Simulation summary

Ca3Hf2Se7 in I4/mmm by HSE06 hybrid DFT → theoretical smallest valence-to-conduction band gap at the same k-point 1.211 eV
TiFe4Ir in F-43m, uniaxially strained by -2.4% along [001] by r2SCAN meta-GGA (remark: doubtful) → cell volume per atom 12.8 Å3/atom
C3H12GaN in R3m, pressure: 6 GPa by r2SCAN+D4 (remark: doubtful) → electron band mass 1.59 m0
Li2GeF6 in R3 by HSE06 hybrid DFT (remark: doubtful) → hole eff. mass (directional harmonic avg.) 7.018 m0
Li2O in Fm-3m by DFT (PBEsol) → bulk modulus 84 GPa [expt.: bulk modulus = 82 GPa (300 K, from elastic constants by inelastic neutron scattering)]
YScN2 in C2 by MACE-MPA-0+D3(BJ) (machine-learned potential) → lowest Γ-point phonon frequency excluding acoustic modes (imaginary reported as negative) 162.3 cm-1
LuAlSi2 in P-3m1 by MACE-MPA-0 (machine-learned potential) → E_form -0.40 eV/atom
Lu2Cu2SrPbS6 in Amm2, uniaxially strained by +0.75% along [100] by DFT (PBEsol) → hole eff. mass (directional harmonic avg.) 1.170 m0, elastic strain energy 0.379 meV atom⁻¹, axial stress under uniaxial loading (tensile positive) 0.797 GPa
ZnMn2CrO6 in R3, (0001) plane strained biaxially by +1.5%, remaining dimensions unchanged by DFT (PBEsol) → magnetic moment per atom 0.40 μB/atom
Re2GaC in P-6m2 by r2SCAN meta-GGA → cell volume per atom 12.4 Å3/atom
Ba2YInAg2S2Se4 in C2/m by vdW-DF2 → theoretical band-gap energy 0.52 eV
Y2CoPt3Si4 in P-4m2 by DFT (PBEsol) (remark: without LO-TO splitting) → top zone-centre optical mode 411 cm-1
La6AgAuO12 in C2/m, (001) in-plane biaxial strain of -3% by MACE-MPA-0 (machine-learned potential) → cell volume per atom 15.5 Å3/atom
Sc5In3 in P4/mmm by DFT (PBEsol) → cell volume per atom 22.2 Å3/atom
TaSn2Pt2Se10 in C2/m by r2SCAN+D3(BJ) → E_form -0.49 eV/atom
TlSe-type TlS by DFT (PBEsol) (remark: without LO-TO splitting) → top zone-centre optical mode 295 cm-1